First-principles data

S1 Se2 Zn3 (#36)
functional: r²SCAN
lattice constant a: 11.81 angstrom
cell length b: 6.812 angstrom
unit-cell edge length c: 6.455 angstrom
mass density: 4.940 g/cc
mean distance to the closest neighbouring atom: 2.375 angstrom
min. S–1NN distance: 2.336 angstrom

MnPtNi2 (Pmm2), -2% biaxial strain in the (001) plane
functional: PBEsol
lattice constant a: 2.646 angstrom
cell length b: 4.086 angstrom
unit-cell edge length c: 4.447 angstrom
mass density: 12.69 g/cc
mean distance to the closest neighbouring atom: 2.519 angstrom
min. Mn–1NN distance: 2.518 angstrom

MnZnS2 (Cm), +0.75% biaxial strain in the (010) plane
functional: PBEsol
lattice constant a: 6.536 angstrom
cell length b: 3.787 angstrom
unit-cell edge length c: 6.720 angstrom
mass density: 3.890 g/cc
mean distance to the closest neighbouring atom: 2.314 angstrom
min. Mn–1NN distance: 2.304 angstrom

Mo4 S1 Se1 Te6 (#156)
functional: rev-vdW-DF2
lattice constant a: 3.457 angstrom
unit-cell edge length c: 27.45 angstrom
mass density: 7.368 g/cc
mean distance to the closest neighbouring atom: 2.652 angstrom
min. Mo–1NN distance: 2.465 angstrom
d_max from Mo to its first coordination shell: 2.734 angstrom

Cu1 Pd2 Sn1 (#156), 8 GPa
functional: r²SCAN
lattice constant a: 3.015 angstrom
unit-cell edge length c: 23.84 angstrom
mass density: 10.48 g/cc
mean distance to the closest neighbouring atom: 2.590 angstrom
average first-shell bond length around the Pd site: 2.814 angstrom
experiment: Cu1 Pd2 Sn1 (cabriite, Pmmm) at ambient pressure: density = 11.1 g/cm³

Pb3 Si5 (#156)
functional: rev-vdW-DF2
lattice constant a: 3.807 angstrom
unit-cell edge length c: 16.97 angstrom
mass density: 5.940 g/cc
mean distance to the closest neighbouring atom: 2.494 angstrom
min. Si–1NN distance: 2.329 angstrom
d_max from Si to its first coordination shell: 2.345 angstrom

Au2 Cd1 Gd2 (#127)
functional: PBE+U
lattice constant a: 7.991 angstrom
unit-cell edge length c: 3.846 angstrom

InAlSb2 (Cm)
functional: PBEsol
lattice constant a: 22.14 angstrom
cell length b: 4.087 angstrom
unit-cell edge length c: 7.078 angstrom
mass density: 6.320 g/cc
mean distance to the closest neighbouring atom: 2.880 angstrom
interaxial angle β in the conventional cell: 108.5 deg

Al2 Ga1 In4 P7 (#160), 2 GPa
functional: PBEsol
lattice constant a: 3.993 angstrom
unit-cell edge length c: 68.63 angstrom
mass density: 4.205 g/cc
mean distance to the closest neighbouring atom: 2.404 angstrom
min. Al–1NN distance: 2.337 angstrom
d_max from Al to its first coordination shell: 2.406 angstrom

ordered Hf0.5Zr0.5C (#166)
functional: PBEsol
lattice constant a: 3.280 angstrom
unit-cell edge length c: 16.07 angstrom
mass density: 9.771 g/cc
mean distance to the closest neighbouring atom: 2.315 angstrom

Chevrel-phase NaMo6Se8, -2.4% isotropic strain within the (0001) plane
functional: PBEsol
lattice constant a: 9.247 angstrom
unit-cell edge length c: 11.89 angstrom
mass density: 6.964 g/cc
mean distance to the closest neighbouring atom: 2.538 angstrom
min. Mo–1NN distance: 2.504 angstrom
d_max from Mo to its first coordination shell: 2.758 angstrom
experiment: unstrained NaMo6Se8 (R-3): a = 9.572, c = 11.716 Å (300 K, diffraction)

Al1 In3 N6 Y2 (#25), 4 GPa
functional: PBEsol
lattice constant a: 3.256 angstrom
cell length b: 4.653 angstrom
unit-cell edge length c: 9.758 angstrom
mass density: 7.113 g/cc
mean distance to the closest neighbouring atom: 2.255 angstrom
mean Y-site bond distance (CN = 6): 2.327 angstrom

B5NP4 (Cm)
functional: PBEsol
lattice constant a: 10.20 angstrom
cell length b: 3.086 angstrom
unit-cell edge length c: 7.544 angstrom
mass density: 3.086 g/cc
mean distance to the closest neighbouring atom: 1.809 angstrom
interaxial angle β in the conventional cell: 119.5 deg

O6 Pb1 Sr1 Ti2 (#121), +1% uniaxial strain parallel to [001]
functional: PBE
lattice constant a: 5.564 angstrom
unit-cell edge length c: 7.999 angstrom
mass density: 6.526 g/cc
mean distance to the closest neighbouring atom: 2.123 angstrom
min. Sr–1NN distance: 2.687 angstrom
d_max from Sr to its first coordination shell: 2.928 angstrom

Cr1 Cu1 O5 S1 (#12)
functional: PBE+U
lattice constant a: 9.779 angstrom
cell length b: 6.346 angstrom
unit-cell edge length c: 7.549 angstrom
interaxial angle β in the conventional cell: 120.5 deg

Mo1 W5 (#65), -1% uniaxial strain parallel to [100]
functional: PBE
lattice constant a: 3.148 angstrom
cell length b: 4.525 angstrom
unit-cell edge length c: 13.49 angstrom
mass density: 17.54 g/cc
mean distance to the closest neighbouring atom: 2.743 angstrom
min. Mo–1NN distance: 2.738 angstrom

In1 Na3 O2 (#47)
functional: r²SCAN
lattice constant a: 3.366 angstrom
cell length b: 4.407 angstrom
unit-cell edge length c: 6.887 angstrom
mass density: 3.507 g/cc
mean distance to the closest neighbouring atom: 2.252 angstrom

Ti3PtSi4 (Pm)
functional: PBE
lattice constant a: 4.955 angstrom
cell length b: 3.731 angstrom
unit-cell edge length c: 6.461 angstrom
mass density: 6.271 g/cc
mean distance to the closest neighbouring atom: 2.480 angstrom
interaxial angle β in the conventional cell: 91.18 deg

o-hafnium(IV) oxide (#29)
functional: PBEsol
lattice constant a: 5.228 angstrom
cell length b: 5.017 angstrom
unit-cell edge length c: 5.042 angstrom
mass density: 10.57 g/cc
mean distance to the closest neighbouring atom: 2.059 angstrom
experiment: HfO2 (phase not stated): density = 10.01 g/cm³

Co7 Fe2 Ni1 (#156), +4.5% isotropic strain within the (0001) plane
functional: PBE
lattice constant a: 2.603 angstrom
unit-cell edge length c: 19.88 angstrom
mass density: 8.296 g/cc
mean distance to the closest neighbouring atom: 2.470 angstrom
min. Ni–1NN distance: 2.484 angstrom
d_max from Ni to its first coordination shell: 2.603 angstrom

LaLuAl2O6 (I-42m), at 3 GPa
functional: PBE
lattice constant a: 5.274 angstrom
unit-cell edge length c: 7.552 angstrom
mass density: 7.332 g/cc
mean distance to the closest neighbouring atom: 1.998 angstrom
min. O–1NN distance: 1.888 angstrom
d_max from O to its first coordination shell: 1.912 angstrom

ZnCu2SnO4 (P4mm)
functional: rev-vdW-DF2
lattice constant a: 3.856 angstrom
unit-cell edge length c: 7.492 angstrom
mass density: 5.591 g/cc
mean distance to the closest neighbouring atom: 2.000 angstrom
min. Cu–1NN distance: 1.949 angstrom
d_max from Cu to its first coordination shell: 1.959 angstrom

Na2FeO3 (Cmc21), +0.5% biaxial strain in the (001) plane
functional: PBEsol
lattice constant a: 10.27 angstrom
cell length b: 6.516 angstrom
unit-cell edge length c: 5.035 angstrom
mass density: 2.953 g/cc
mean distance to the closest neighbouring atom: 1.933 angstrom
min. Na–1NN distance: 2.309 angstrom

KTaO3 (Pm-3m), -4.5% uniaxial strain along [111]
functional: PBE
lattice constant a: 4.005 angstrom
mass density: 6.947 g/cc
mean distance to the closest neighbouring atom: 2.157 angstrom
min. O–1NN distance: 2.002 angstrom
d_max from O to its first coordination shell: 2.002 angstrom
mean strain normal to the load axis: 1.304 %
experiment: unstrained KTaO3 (Pm-3m): a = 3.989 Å (single crystal); unstrained KTaO3 (perovskite, Pm-3m): density = 6.97 g/cm³

VNbO4 (I-4m2), no spin
functional: PBEsol
lattice constant a: 3.900 angstrom
unit-cell edge length c: 8.545 angstrom
mass density: 5.311 g/cc
mean distance to the closest neighbouring atom: 1.952 angstrom

BiTeI, sheet
functional: PBEsol
lattice constant a: 4.326 angstrom
mean distance to the closest neighbouring atom: 3.095 angstrom
geometric thickness (center to center of the outermost atoms): 3.762 angstrom
min. Te–1NN distance: 3.026 angstrom
d_max from Te to its first coordination shell: 3.026 angstrom

Co1 Mn1 Ni2 (#25), -3% isotropic strain within the (001) plane
functional: PBEsol
lattice constant a: 3.374 angstrom
cell length b: 3.391 angstrom
unit-cell edge length c: 10.76 angstrom
mass density: 9.360 g/cc
mean distance to the closest neighbouring atom: 2.392 angstrom
min. Ni–1NN distance: 2.392 angstrom

Ni2 Pd1 Si4 Ti1 (#6), -2% isotropic strain within the (001) plane
functional: LDA
lattice constant a: 5.526 angstrom
cell length b: 2.895 angstrom
unit-cell edge length c: 6.468 angstrom
mass density: 6.164 g/cc
mean distance to the closest neighbouring atom: 2.351 angstrom
min. Ti–1NN distance: 2.488 angstrom

Al8 Co2 Ta1 Ti1 (#44)
functional: PBEsol
lattice constant a: 4.050 angstrom
cell length b: 6.836 angstrom
unit-cell edge length c: 12.37 angstrom
mass density: 5.457 g/cc
mean distance to the closest neighbouring atom: 2.573 angstrom
min. Ti–1NN distance: 2.636 angstrom

F6 V1 Zr1 (#139)
functional: PBEsol
lattice constant a: 5.714 angstrom
unit-cell edge length c: 8.077 angstrom
mass density: 3.225 g/cc
mean distance to the closest neighbouring atom: 2.019 angstrom

rutile TiO2 (P42/mnm)
functional: PBE
lattice constant a: 4.645 angstrom
unit-cell edge length c: 2.965 angstrom
mass density: 4.146 g/cc
mean distance to the closest neighbouring atom: 1.959 angstrom
experiment: a = 4.58, c = 2.95 Å (rutile), density = 4.25 g/cm³ (rutile, from X-ray cell)

Au1 Cu3 Sn4 (#187)
functional: PBEsol
lattice constant a: 4.176 angstrom
unit-cell edge length c: 20.46 angstrom
mass density: 9.268 g/cc
mean distance to the closest neighbouring atom: 2.604 angstrom
min. Au–1NN distance: 2.647 angstrom
d_max from Au to its first coordination shell: 2.813 angstrom